crystal & symmetry & case & lab value & functional & cell volume per atom [Å³/atom] \\
\hline
SrNaP & F$\bar{4}$3m & - & - & SCAN & 29.0 \\
Rh$_3$Nb & Pm$\bar{3}$m & +1.5% (110) biaxial strain & unstrained Rh3Nb (Pm-3m): volume 14.43 Å³/atom (diffraction) & GGA-PBEsol & 14.5 \\